We ran PBEsol+D3(BJ)-ATM+SOC on U2W in I4/mmm and found that its volume per atom is 18.0 Å³ per atom.
We ran Stillinger-Weber (force field) on Zn3Hg5Se4Te4 in P3m1, No. 156 (Cm order with 50% unlike pairs) and found that its volume per atom is 28.8 Å³ per atom.
Experimentally, C4H2N2O4 (P21/c) has a volume of 10.12 Å³/atom (293 K, diffraction). We ran rVV10 on C4H2N2O4 in P21/c, No. 14 and found that its volume per atom is 9.7 Å³ per atom.
When Ba2NiPtO6 in P3m1, No. 156 is calculated with mBEEF, the volume per atom is 14.6 Å³ per atom.
When La5As4Sb in I4/mmm, No. 139 is calculated with DFT-r2SCAN, the volume per atom is 30.9 Å³ per atom.
When Ta2WSi2C5 in P3m1, No. 156 is calculated with DFT-PBEsol, the volume per atom is 12.2 Å³ per atom.
We ran TPSS on InB3N4 in Amm2, No. 38 (+0.75% biaxial strain in the (010) plane) and found that its volume per atom is 10.0 Å³ per atom.
When unstrained ZnWO4 (P2/c) is measured, the volume is 11.03 Å³/atom (diffraction). We ran DFT-PBEsol on monoclinic zinc tungstate (-1% biaxial strain in the (010) plane) and found that its volume per atom is 10.9 Å³ per atom.